Simulation summary

* MoRuNi(001) slab (space group C2/m, monoclinic), 12.0 Å thick: PBEsol specific surface energy 3.3 J m-2
* In$_{3}$Ga$_{2}$AlAs$_{6}$ (space group P3m1, trigonal), substitutional tellurium impurity at the arsenic site (site 6 of 6), substitution level 1/18: PET-OMAD-S (machine-learned potential) substitution energy E$_{sub}$ 0.1 eV
* Ni4GeSi3 (space group R3), Pd substituting for Ni (next to 1 Ge, 6 Ni and 6 Si), 12.5% Pd: LDA DOS within ~0.4 eV of E$_{F}$ 0.397 states/eV per atom
* MgZn$_{3}$O$_{4}$ (space group R3m, rhombohedral): PBEsol calculated direct band gap 0.994 eV; vs lab value: Mg0.25Zn0.75O (alloy, wurtzite, P63mc): band gap = 3.8 eV (film, 300 K, optical absorption)
* Cu$_{2}$MnGeS$_{4}$ (space group Pmn2$_{1}$, orthorhombic): LDA net spin moment 0.6 μ_B/atom
* Sn$_{3}$GeSe$_{8}$ (space group C2/m, monoclinic), neutral vacant tin site (site 1 of 2), periodic cell with 24 atoms: LDA DOS within ~0.4 eV of E$_{F}$ 0.279 states/eV per atom
* NiAgCu$_{2}$(010) slab (space group P2$_{1}$/m, monoclinic), 7.9 Å thick: PBEsol WF 4.5 eV
* PdSn$_{4}$(001) slab (space group Ccce, orthorhombic), 12.8 Å thick: PBEsol WF 4.3 eV